First-principles data

- NiFe6Ge6 in Immm: DFT-r2SCAN DOS within ~0.4 eV of EF 0.499 states/eV per atom, spin polarization near EF -38.53 %, maximum spin magnetic moment on a single atom 2.417 μ_B
- ordered InSbS1.5Te1.5 in P2/m: BEEF-vdW (remark: doubtful) DOS within ~0.2 eV of EF 0.289 states/eV per atom
- NiCuPt in Imma, at 4.5 GPa: DFT-PBEsol DOS within ~0.2 eV of EF 1.243 states/eV per atom, spin polarization near EF -55.18 %, maximum spin magnetic moment on a single atom 0.455 μ_B
- Br2ISc in C2/m: r²SCAN+D3(BJ) B0 16 GPa
- Fe2NbNi5 in I4/mmm: DFT-r2SCAN shear sound speed (polycrystalline) 3.042 km/s, ΘD (elastic) 446.9 K
- Zr3TaC2N2 in R-3m, -1% biaxial strain in the (0001) plane: DFT-PBEsol DOS within ~0.2 eV of EF 0.289 states/eV per atom, E_strained − E_unstrained 4.130 meV per atom, mean biaxial stress (tension positive) -5.464 GPa
- AgCuO3Sb in Pc: r²SCAN+D3(BJ) average volume per atom 13.2 Å3/atom
- Co2Cu2Ni3 in Cm: DFT-r2SCAN DOS within ~0.2 eV of EF 0.809 states/eV per atom, spin polarization near EF -63.25 %, maximum spin magnetic moment on a single atom 2.006 μ_B
- ReSTe in F-43m, +1% biaxial strain in the (111) plane: DFT-PBEsol average volume per atom 21.3 Å3/atom [experiment: unstrained ReSTe (F-43m): volume 21.19 Å³/atom (diffraction)]
- Co4GaPt4 in I4/mmm: MACE-MPA-0 (machine-learned potential) B0 214 GPa
- Ag4Co3Cu in P3m1: MS-B86bl DOS within ~0.2 eV of EF 0.580 states/eV per atom, spin polarization near EF -49.99 %, maximum spin magnetic moment on a single atom 1.999 μ_B
- Mn2Zr7 in C2/m, on the lattice of Ti7Mn2: DFT-r2SCAN DOS within ~0.2 eV of EF 0.773 states/eV per atom
- CHfO8Si2 in P3: DFT-r2SCAN ρ 3.473 g/cm³, average nearest-neighbor distance ⟨dNN⟩ 1.540 Å, unit-cell edge length a 4.816 Å, lattice parameter c 8.918 Å, average C-site bond length (4 nearest neighbors) 1.388 Å
- Al2B6Zn in P6/mmm, P6/mmm order with 42% unlike pairs: DFT-PBEsol computed E_gap 0.00 eV
- AlIn5P5Sb in Pmm2, +1% uniaxial strain along [100]: DFT-PBEsol (remark: doubtful: the gap is so narrow that the bands may be inverted) hole effective mass mh* harmonically averaged over directions 0.089 m_e
- AuPSr2 in R3m: DFT-PBEsol c33 52.44 GPa, c44 17.80 GPa, Poisson's ratio from the Hill-averaged bulk and shear moduli 0.291, longitudinal sound speed in the polycrystalline material 3.213 km/s, shear sound speed (polycrystalline) 1.745 km/s, ΘD (elastic) 185.6 K